First-principles data

We ran r2SCAN+rVV10 on trigonal In7N5 (P3m1) and found that its cell volume per atom is 17.5 Å3/atom.
When rhombohedral Au4HgTl2 (R-3m) is calculated with DFT (r2SCAN), the cell volume per atom is 22.7 Å3/atom.
We ran r2SCAN+rVV10 on Rb2CrO4 (Pnma) and found that its cell volume per atom is 17.9 Å3/atom. Experiment gives Rb2CrO4 (Pnma) a volume of 18.61 Å³/atom (diffraction).
When AuBrCl2 (C2/m) is calculated with rev-vdW-DF2, the cell volume per atom is 28.4 Å3/atom.